First-principles data

PET-OMAD-S (machine-learned potential) gives CsCl-type RuSc a bulk modulus of 141 GPa.

LDA gives MoS4Sn (space group P-6m2, #187) (-0.75% biaxial strain in the (0001) plane) a calculated band gap of 0.00 eV.

GGA-PBEsol predicts that NiAs-type molybdenum mononitride (+0.75% uniaxial strain along [1-100]) has a density of states within about 0.2 eV of the Fermi level of 0.466 states/eV per atom, a mean Fermi velocity of 6.941 10⁵ m/s, an energy relative to the unstrained cell of 0.797 meV/atom and a uniaxial stress, positive in tension of 3.662 GPa.

GGA-PBE predicts that ottemannite ditin trisulfide (+0.75% shear strain between [010] and [001]) has a calculated band gap of 0.45 eV. Experiment gives unstrained Sn2S3 (Pnma) a band gap of 1.1 eV (single crystal, 300 K, indirect, XPS and IPES).

r²SCAN gives C5Nb3Ta2 (space group Immm, #71) (+1.5% uniaxial strain along [100]) a lattice constant a of 3.209 Å, a lattice constant b of 4.474 Å, a lattice constant c of 15.74 Å, a density of 10.30 g/cm³, a mean distance to the nearest neighbour of 2.235 Å and a shortest distance from Ta to its first shell of neighbours of 2.231 Å.

r²SCAN predicts that GeSi (space group Imm2, #44) has a calculated band gap of 0.65 eV. In the lab, Si0.5Ge0.5 (alloy, amorphous) shows an optical gap of 1.45 eV (film, hydrogenated a-Si,Ge:H, about 50 at.% Ge, glow discharge, Tauc plot).

PBE0@PBE predicts that a sheet of In4Ga2Se5S (-1.5% biaxial strain in its plane) has a calculated smallest direct gap of 3.622 eV.

HSE06@PBE predicts that BeIBr (space group Ima2) has a calculated band gap of 5.50 eV.

GFN1-xTB (tight binding) gives As2Ga3P (space group Cm, #8) (Imm2 order) a volume of 23.5 Å³ per atom.

MACE-MPA-0+D3(BJ) (machine-learned potential) predicts that B4 zinc monoxide has a volume of 12.2 Å³ per atom. Measurements on it find a volume of 11.90 Å³/atom (293 K, diffraction).

r²SCAN predicts that C2Ca3Cd2Hf3 (space group P-4m2, #115) (+3% biaxial strain in the (001) plane, other dimensions held) has a mean distance to the nearest neighbour of 2.553 Å, a shortest distance from C to its first shell of neighbours of 2.183 Å and a longest distance from C to its first shell of neighbours of 2.670 Å.

PET-MAD-S 1.6 (machine-learned potential) gives Ge2SnTe3 (space group P-3m1, #164) a volume of 28.5 Å³ per atom.

GGA-PBE predicts that a freestanding sheet of NbS2 (niobium(IV) sulfide) (on the lattice of NbSe2) has a density of states within about 0.2 eV of the Fermi level of 0.962 states/eV per atom.

SevenNet-0 (machine-learned potential) gives HfO6RuSr2 (space group I4/m, #87) a volume of 13.2 Å³ per atom.

MACE-MPA-0 (machine-learned potential) predicts that Pb3Si3Sn2 (space group P3m1, #156) has an elastic constant C44 of 12.45 GPa.

PET-MAD-S 1.6 (machine-learned potential) predicts that AlCu (space group P-6m2) (+1% uniaxial strain along [1-100]) has a lowest optical phonon at the zone centre (negative if imaginary) of 182.2 cm⁻¹.

LDA predicts that Pt2Re3V3 (space group P-6m2, #187) (on the lattice of Re3Mn3Pt2) has a density of states within about 0.2 eV of the Fermi level of 1.080 states/eV per atom.

r²SCAN predicts that Ge2O8SiSn (space group C2/m, #12) (-1% biaxial strain in the (001) plane) has a hole mass (harmonic mean over directions) of 1.398 m_e, an energy relative to the unstrained cell of 2.833 meV/atom and a mean in-plane stress, positive in tension of -4.385 GPa.

GGA-PBEsol predicts that Ga2InN3 (space group P3m1, #156) (+2.4% uniaxial strain along [1-100], other dimensions held) has a mean distance to the nearest neighbour of 1.978 Å, a shortest distance from N to its first shell of neighbours of 1.926 Å and a longest distance from N to its first shell of neighbours of 2.177 Å.

rev-vdW-DF2 gives CGe4PbSi4 (space group R3m, #160) (at 4 GPa) a volume of 19.6 Å³ per atom.

r²SCAN gives KLaNb2O6 (space group P4/mmm, #123) a volume of 13.1 Å³ per atom.

GGA-PBE gives Ge2HfNi (space group Pmc2_1, #26) (+1.5% biaxial strain in the (001) plane, other dimensions held) a mean distance to the nearest neighbour of 2.523 Å, a shortest distance from Ni to its first shell of neighbours of 2.424 Å and a longest distance from Ni to its first shell of neighbours of 2.574 Å.

MACE-MPA-0 (machine-learned potential) gives O6PbSrTi2 (space group Amm2, #38) a volume of 12.7 Å³ per atom.

GGA-PBE gives N6Nb5Ta (space group R32, #155) a density of states within about 0.4 eV of the Fermi level of 0.116 states/eV per atom.

GGA-PBEsol predicts that LaAlH6 (space group R-3m) (+1% biaxial strain in the (0001) plane, other dimensions held) (remark: without LO-TO splitting) has a highest zone-center phonon of 1600 cm⁻¹.

GGA-PBE gives a freestanding sheet of S8SnZr3 a mean in-plane Young's modulus of the sheet of 59.62 N/m.

MACE-MPA-0 (machine-learned potential) gives Os (osmium) (space group P6_3/mmc, #194) a volume of 14.2 Å³ per atom. In experiments on it, the volume is 13.99 Å³/atom (diffraction).

GGA-PBE predicts that SnTa3 (space group Pm-3m, #221) (remark: doubtful) has a mean Fermi velocity of 2.917 10⁵ m/s.

GFN1-xTB (tight binding) gives InMo6Se8 Chevrel phase a volume of 19.9 Å³ per atom.

GGA-PBE predicts that LiRhIn2 (space group Fm-3m) has a density of states within about 0.2 eV of the Fermi level of 0.383 states/eV per atom, a mean Fermi velocity of 8.790 10⁵ m/s, a Drude plasma energy (mean over directions) of 6.822 eV and a resistivity times mean free path, ρλ (mean over directions) of 9.606 10⁻¹⁶ Ω m².

GGA-PBE gives Cd2S3Zn (space group I-4m2, #119) (-3% biaxial strain in the (001) plane) a lattice constant a of 3.931 Å, a lattice constant c of 18.09 Å, a density of 4.592 g/cm³, a mean distance to the nearest neighbour of 2.450 Å, a shortest distance from Cd to its first shell of neighbours of 2.533 Å and a longest distance from Cd to its first shell of neighbours of 2.538 Å.

PET-OMAD-S (machine-learned potential) gives galena (lead monosulfide) a shear modulus (Hill average) of 25.15 GPa, a Young's modulus (Hill average) of 65.17 GPa, an elastic constant C11 of 136.3 GPa, an elastic constant C12 of 11.54 GPa, an elastic constant C44 of 12.22 GPa and a Poisson's ratio (Hill average) of 0.296. In the lab, PbS (Fm-3m) shows a shear modulus of 33 GPa (cubic, 293 K, polycrystal average from single-crystal data), a Young's modulus of 68.95 GPa (polycrystal, resonant ultrasound spectroscopy), a C11 of 127 GPa (rock salt, 300 K), a C12 of 29.8 GPa (cubic), a C44 of 25 GPa (galena, single crystal, 298 K) and a Poisson's ratio of 0.267 (treated as isotropic solid).